How well do first-principles methods describe Ba(NO2)2·H2O (P65)?

Volume. Calculations give 12.76 Å³/atom with r²SCAN. Experiment gives 12.90 Å³/atom (diffraction).

C44. Calculations give 12.9 GPa with r²SCAN. Experiment gives 11.2 GPa (single crystal).

C33. Calculations give 33 GPa with r²SCAN. In the lab it is 29.9 GPa (single crystal).

Density. Calculations give 3.22 g/cm³ with r²SCAN. In the lab it is 3170 kg/m³, or 3.17 g/cm³ (293 K) and 3.179 g/cm³ (single crystal).

C13. Calculations give 16.5 GPa with r²SCAN. Experiment gives 17.8 GPa (single crystal).

Formation energy. Calculations give -1.123 eV/atom with r²SCAN. Measurements give -1065 kJ/mol for Ba(NO2)2(H2O), or -1.104 eV/atom (formation enthalpy, 298.15 K).